Calculated properties

Crystal  Space group  Method  Volume [Å³/atom]  measured
Ti2FeSb2  P-6m2  r²SCAN  18.7  -
TaB  Cmcm  r²SCAN  11.2  volume 11.21 Å³/atom (diffraction)
KNaFeAlO4  P41  r²SCAN+U  14.4  -
Na3LuF6  R3  r²SCAN  14.1  -
CaIn2  P63/mmc  r²SCAN  27.0  -
L10 CoNi  -  r²SCAN  10.6  -
DyScRu4Si2C2  Amm2  r²SCAN  14.5  -
SrLaScSiO6  F-43m  r²SCAN  11.4  -
HfTa3Ni3Al5  Cm  r²SCAN  14.5  -
Mn5Si3-type Ti5Si3  -  r²SCAN  15.3  volume 15.57 Å³/atom (diffraction)
In4BrF3  P1  r²SCAN+rVV10  23.3  -
Zr2OsZn  Fm-3m  r²SCAN  18.0  -